Computed values

FePt2Ni9 (No. 123), +3% (110) biaxial strain | GGA-PBEsol | a: 3.587 Å | unit-cell edge length c: 10.99 Å | calculated density: 11.46 g/cm³ | mean NN distance: 2.474 Å | smallest first-neighbour distance of platinum: 2.475 Å | maximum first-shell Pt–neighbour separation r_max: 2.620 Å
AlInMnNi (No. 123) | GGA-PBEsol | near-Fermi-level density of states (DOS, window half-width ≈ 0.2 eV): 0.541 states/eV per atom | spin polarisation of the electronic states near the Fermi level: -5.45 % | maximum local spin moment: 2.411 μB
RuIr3O8 (No. 148), -1.6% (0001) biaxial strain | MACE-MPA-0 (machine-learned potential) | E_strain: 7.701 meV atom⁻¹ | mean in-plane normal stress in the tension-positive convention: -7.811 GPa
CoCuGeSi (No. 26), uniaxially strained by -2.4% along [010] | GGA-PBEsol | V/N: 12.8 A^3/atom
bcc Fe (No. 229), +1.5% (001) biaxial strain | GGA-PBE | V/N: 11.5 A^3/atom [experiment: unstrained Fe (Im-3m): volume 11.78 Å³/atom (diffraction)]
Zr3Fe3B (No. 227) | GGA-PBE | formation energy from the elements: -0.22 eV atom⁻¹
FeInGaO4 (R3m) | SevenNet-l3i5 (machine-learned potential) (remark: not the ground state) | B_0: 133 GPa
Pd2Ge (No. 62) | GGA-PBEsol | calculated density: 10.63 g/cm³ | mean NN distance: 2.450 Å | a: 6.373 Å | length of lattice vector b: 3.730 Å | unit-cell edge length c: 7.503 Å | average Pd-site bond length (13 nearest neighbors): 2.864 Å [experiment: Pd2Ge (Fe2P type, P-62m): density 10.69 g/cm³ (X-ray density)]
La2CoTi3O10 (I-4m2) | GGA-PBEsol | calculated energy gap: 0.00 eV
WTe2, isolated sheet | HSE | IP: 4.98 eV
HfFeNO (R3m) | GGA-PBE | net spin moment: 0.75 Bohr magnetons per atom
BiTeCl, isolated sheet, uniaxial strain ε_xx = -0.8%, x ∥ shortest lattice vector | GGA-PBEsol | mean NN distance: 2.942 Å | thickness d from the bottommost to the topmost atom: 3.383 Å | smallest first-neighbour distance of tellurium: 3.006 Å | maximum first-shell Te–neighbour separation r_max: 3.011 Å | in-plane lateral strain: 0.208 %
TaNb3N4 (No. 187), uniaxially strained by +1.5% along [0001], zero transverse strain | GGA-PBEsol | mean NN distance: 2.222 Å | smallest first-neighbour distance of niobium: 2.227 Å | maximum first-shell Nb–neighbour separation r_max: 2.238 Å
Ga3As2Sb (No. 10) | r²SCAN | formation energy from the elements: 0.01 eV atom⁻¹
YGa3Al2N6 (P3m1) | PET-OMAD-S (machine-learned potential) (remark: without LO-TO splitting) | ω_max(Γ): 752 cm⁻¹
CdZnS2 (No. 156) | GGA-PBEsol | V/N: 21.9 A^3/atom
TlTiOSe (No. 25) | LDA | V/N: 21.5 A^3/atom
W2S3Se (No. 25), uniaxially strained by +1% along [001] | PBE+D3(BJ) (remark: without LO-TO splitting) | ω_max(Γ): 428 cm⁻¹
CdZnO2 (No. 8), +1% (001) biaxial strain | PET-MAD-S 1.6 (machine-learned potential) | E_strain: 0.538 meV atom⁻¹ | mean in-plane normal stress in the tension-positive convention: 0.620 GPa
PtPd3Ge2Si2 (Pm) | PET-MAD-S 1.6 (machine-learned potential) | softest optical mode frequency at q = 0 (negative if unstable): 67.07 cm⁻¹
MnFePt6 (No. 123), +3% (001) biaxial strain | GGA-PBE | near-Fermi-level density of states (DOS, window half-width ≈ 0.2 eV): 0.847 states/eV per atom | spin polarisation of the electronic states near the Fermi level: 1.29 % | maximum local spin moment: 3.864 μB | E_strain: 20.00 meV atom⁻¹ | mean in-plane normal stress in the tension-positive convention: 6.670 GPa
cubic AlP, -0.8% (110) biaxial strain | GGA-PBE | V/N: 20.6 A^3/atom
Ta4AlC3 MAX phase, +1.2% (0001) biaxial strain | r²SCAN+SOC | near-Fermi-level density of states (DOS, window half-width ≈ 0.4 eV): 0.294 states/eV per atom
Co3Ag (No. 44), shear strain of +4.5% between the [001] and [010] directions | MACE-MPA-0 (machine-learned potential) | E_strain: 1.154 meV atom⁻¹ | σ_shear: 0.750 GPa